Simulation summary

crystal; symmetry; system; expt.; method; remark; volume per atom [Å³/atom]
tetragonal CHN; -; -; -; rVV10; -; 12.4
Mn2YBaO6; P4/mmm, #123; -; Mn2YBaO6 (P2): volume 11.58 Å³/atom (diffraction); PBEsol+U; -; 11.2
ordered Sr0.5Ca0.5F2; P4/mmm, #123; -1% biaxial strain parallel to (001); -; PET-OMAD-S (machine-learned potential); -; 14.4
molybdenum diselenide; C2/m, #12; at a pressure of 1 GPa; -; LDA; -; 19.3
W2ZrTaC3; R3m, #160; -; -; PET-OMat-S (machine-learned potential); -; 12.4
diiron carbide; I4/mcm, #140; -; -; MACE-MPA-0 (machine-learned potential); -; 8.6
Rh4AuSn3; P4/mmm; -; -; r²SCAN; -; 16.5
LiNCO; R3m, #160; -; -; GGA-PBEsol; -; 10.8
PdPtGeSi; P4mm, #99; -; -; GGA-PBEsol; -; 14.9
xenon; P63/mmc, #194; -; -; HSE06+D3; doubtful: two programs disagree under rVV10; 71.8
L21 Co2MnGe; -; -; -; MS-PBEl; -; 11.4
Cu7S5SeTe; R3m; at 12 GPa; -; r²SCAN; -; 16.5